Simulation summary

- CoNi$_{3}$Pt$_{8}$ in Pm$\bar{3}$m, #221: DFT (PBE) DOS near E$_{F}$ (about ±0.4 eV) 1.381 states/eV per atom, DOS spin polarization near E$_{F}$ -42.93 %, largest atomic spin magnetic moment 2.048 μB
- ZrGeSi2O8 in P3m1: DFT (r2SCAN) volume per atom 21 Å3/atom
- B2 RuAl, +1.2% (001) biaxial strain: DFT (PBE) volume per atom 14 Å3/atom [observed: unstrained RuAl (Pm-3m): volume 13.39 Å³/atom (diffraction)]
- G-phase Zr$_{6}$Co$_{16}$Ge$_{7}$: DFT (PBE) cell length a 11.57 angstrom [observed: a = 11.625 Å (Mg6Cu16Si7 type)]